First-principles data

With SevenNet-l3i5 (machine-learned potential), we obtain for In4AlGaN6 [Cm] an E<sub>f</sub> of -0.3 eV per atom. With DFT-r2SCAN, we obtain for ordered PbSi<sub>0.5</sub>Ge<sub>1.5</sub> [#8] (remark: doubtful: it includes the strain energy of another functional's geometry) an E<sub>f</sub> of 0.2 eV per atom. Calculations on RuCo<sub>2</sub>Ni<sub>2</sub>Si<sub>10</sub> [#160] with PET-OMat-S (machine-learned potential) yield an E<sub>f</sub> of -0.4 eV per atom. Calculations on ordered In₀.₂₅Ga₀.₂₅Al₀.₅N [P-42m, tetragonal] with SevenNet-0 (machine-learned potential) yield an E<sub>f</sub> of -0.8 eV per atom. Calculations on ordered Mo<sub>0.25</sub>W<sub>0.75</sub>Si<sub>2</sub> [#12] with DFT-PBE yield an E<sub>f</sub> of -0.4 eV per atom. Calculations on CaPbSn2O6 [Pmm2] with DFT-PBEsol yield an E<sub>f</sub> of -1.9 eV per atom. Calculations on SnSi<sub>6</sub>C<sub>4</sub>Ge<sub>3</sub> [#160] with DFT-PBE yield an E<sub>f</sub> of 0.2 eV per atom. With PBE+U, we obtain for Gd<sub>4</sub>GeSb<sub>7</sub> [#1] an E<sub>f</sub> of -0.7 eV per atom. With TPSS, we obtain for ordered Ge<sub>0.2</sub>Si<sub>0.8</sub> [#166] (remark: doubtful: it includes the strain energy of another functional's geometry) an E<sub>f</sub> of 0.0 eV per atom. With r2SCAN+rVV10, we obtain for Cd8Se7Te [C2/m] (remark: doubtful: it includes the strain energy of another functional's geometry) an E<sub>f</sub> of -0.6 eV per atom. Experimentally, Si3N4 (P63/m) has a formation enthalpy of -828 kJ/mol (powder, 298.15 K, fluorine combustion calorimetry). With r2SCAN+D4, we obtain for β-Si<sub>3</sub>N<sub>4</sub> (starting from the P63/m structure) (remark: doubtful: it includes the strain energy of another functional's geometry) an E<sub>f</sub> of -1.4 eV per atom. With PET-OMat-S (machine-learned potential), we obtain for ZrCd [#129] an E<sub>f</sub> of -0.1 eV per atom. Calculations on ordered Hf<sub>0.8</sub>Ti<sub>0.2</sub>N [#12] with DFT-PBE (remark: doubtful: it includes the strain energy of another functional's geometry) yield an E<sub>f</sub> of -1.7 eV per atom. Calculations on ordered Cd<sub>0.5</sub>Zn<sub>0.5</sub>Te [#156] with PET-OMat-S (machine-learned potential) yield an E<sub>f</sub> of -0.4 eV per atom. With PBE+U, we obtain for Eu<sub>2</sub>CdB<sub>6</sub>O<sub>12</sub> [#148] an E<sub>f</sub> of -2.9 eV per atom. Calculations on Pb<sub>2</sub>CoZnO<sub>4</sub> [#123] with DFT-r2SCAN (remark: doubtful: it includes the strain energy of another functional's geometry) yield an E<sub>f</sub> of -1.0 eV per atom. With DFT-r2SCAN, we obtain for HgZn<sub>6</sub>O<sub>7</sub> [#12] (remark: doubtful: it includes the strain energy of another functional's geometry) an E<sub>f</sub> of -1.3 eV per atom. With rev-vdW-DF2, we obtain for NbAs [#109] an E<sub>f</sub> of -0.6 eV per atom. With SCAN, we obtain for NbRuNiSi2 [I-4m2] (remark: doubtful: it includes the strain energy of another functional's geometry) an E<sub>f</sub> of -0.5 eV per atom. With DFT (LDA), we obtain for Zr<sub>3</sub>Co<sub>3</sub>GeSi<sub>2</sub> [#174] an E<sub>f</sub> of -0.9 eV per atom. Calculations on SnTiO3 [Amm2] with DFT-PBEsol yield an E<sub>f</sub> of -2.4 eV per atom. With DFT-PBE, we obtain for Pt<sub>2</sub>Ni<sub>2</sub>SiGe<sub>3</sub> [#6] an E<sub>f</sub> of -0.4 eV per atom. With DFT-PBEsol, we obtain for RuPtNi4Si6 [I-42m] an E<sub>f</sub> of -0.3 eV per atom. Calculations on Ti<sub>4</sub>WC<sub>5</sub> [#166] with DFT-PBEsol yield an E<sub>f</sub> of -0.8 eV per atom.